First-principles data

When TaZrN<sub>3</sub> in Pnma, orthorhombic is calculated with QSGW with the vertex, the E<sub>g</sub> (QSGW with vertex corrections) is 0.70 eV and the minimum direct band gap from QSGW with vertex corrections is 0.70 eV. When TiZr<sub>3</sub>N<sub>4</sub> in Pm-3m, cubic is calculated with r2SCAN, the equilibrium crystal shape (ECS) elongation is 1, the Wulff shape flatness is 1, the fractional area of the dominant set of symmetry-equivalent faces on the Wulff polyhedron is 95 %, the surface energy weighted by Wulff facet area fractions is 1.563 J/m^2 and the formation energy E<sub>f</sub> of 5 nm NPs is -1.724 eV per atom. We ran r2SCAN on La<sub>3</sub>CSb in P6<sub>3</sub>/mmc, hexagonal and found that its surface energy of the easiest face's energetically favored termination at the upper limit of the C chemical potential is 0.54 J/m^2 and its Φ (lowest-energy face, lowest-energy termination, C-rich limit) is 2.98 eV. We ran r2SCAN on a Zn<sub>5</sub>Ag<sub>5</sub>Na<sub>2</sub>(001) slab in Pmmm, orthorhombic (remark: on the NaZn side of (001), N next to Na and Zn, H to Zn) and found that its r2SCAN dissociative adsorption energy of NH<sub>3</sub> (adjacent fragments) is -0.64 eV. When CdRuY<sub>4</sub> in F-43m, cubic is calculated with r2SCAN, the B<sub>0</sub> is 61 GPa. When CrPrCaO<sub>4</sub> in Cmc2<sub>1</sub>, orthorhombic is calculated with r²SCAN+rVV10, the mean atomic volume is 12.4 Å3/atom. When V<sub>Ag</sub>[0] in CdAg<sub>2</sub>SiTeSe<sub>3</sub> in Cm, monoclinic (Ag-rich) is calculated with r²SCAN+rVV10, the defect formation enthalpy ΔH<sub>f</sub> is 0.18 eV. When a La<sub>5</sub>Si<sub>3</sub>(0001) slab in P6<sub>3</sub>/mcm, hexagonal is calculated with r²SCAN+rVV10, the surface energy per unit area is 0.94 J/m^2. When AlCu<sub>6</sub>Li<sub>3</sub> in P2<sub>1</sub>/m, monoclinic is calculated with PBEsol, the total magnetic moment per atom is 0.00 Bohr magnetons per atom. We ran r2SCAN on BaLiAs in P-6m2, hexagonal and found that its theoretical density is 4.46 g/cm3, its energy above the convex hull of competing phases is 44 meV atom⁻¹ and its E<sub>coh</sub> is 3.30 eV per atom. When Pd<sub>8</sub>Zr in I4/mmm, tetragonal is calculated with r2SCAN, the formation energy is -0.44 eV per atom. We ran G0W0 with spin-orbit coupling on LaSe2 in P21/c and found that its calculated bandgap energy is 0.83 eV. Experiment gives LaSe2 (P21/c) a band gap of 1.06 eV (film, optical transmission). When hexagonal divanadium nitride is calculated with PBEsol, the calculated bandgap energy is 0.00 eV. We ran HSE06 on Zr<sub>3</sub>Bi<sub>4</sub>O<sub>12</sub> in Ccc2, orthorhombic and found that its formation energy is -2.25 eV per atom. When the (11-21) surface of TaGe2 in P6222 is calculated with PBEsol, the work function Φ is 4.39 eV. We ran r2SCAN on the (001) surface of Tb3Ir3Ga8 in Immm and found that its work function Φ is 3.95 eV. When a Pd<sub>8</sub>Co(411) slab in I4/mmm, tetragonal is calculated with r2SCAN, the surface energy per unit area is 1.72 J/m^2. We ran r²SCAN+D4 on bismuth oxyselenide in I4/mmm, tetragonal and found that its mean atomic volume is 18.4 Å3/atom. In the lab, Bi2O2Se (I4/mmm) shows a volume of 18.49 Å³/atom (diffraction). When HgHf<sub>2</sub> in I4/mmm, tetragonal is calculated with r²SCAN+rVV10, the B<sub>0</sub> is 127 GPa. When palladium(II) nitrate in P2<sub>1</sub>/c, monoclinic is calculated with r²SCAN+rVV10, the formation energy is -0.35 eV per atom. In the lab, Pd(NO3)2 (phase not stated) shows a formation enthalpy of -272 kJ/mol (298 K, anhydrous). When Y5Ir3 in P4/ncc is calculated with r2SCAN, the total magnetic moment per atom is 0.00 Bohr magnetons per atom. We ran r²SCAN+rVV10 on Ga<sub>2</sub>Hg<sub>5</sub>Se<sub>8</sub> in I-4m2, tetragonal and found that its B<sub>0</sub> is 44 GPa. We ran r²SCAN+rVV10 on Sn<sub>3</sub>La<sub>5</sub> in P6<sub>3</sub>/mcm, hexagonal and found that its theoretical density is 6.37 g/cm3, its energy above the convex hull of competing phases is 8 meV atom⁻¹, its E<sub>coh</sub> is 4.78 eV per atom and its total density of states (TDOS) at E<sub>F</sub> is 0.56 per eV per atom. We ran r2SCAN on Ga<sub>2</sub>NiY in Cmcm, orthorhombic and found that its mean atomic volume is 17.1 Å3/atom. In the lab, it shows a volume of 17.18 Å³/atom (diffraction).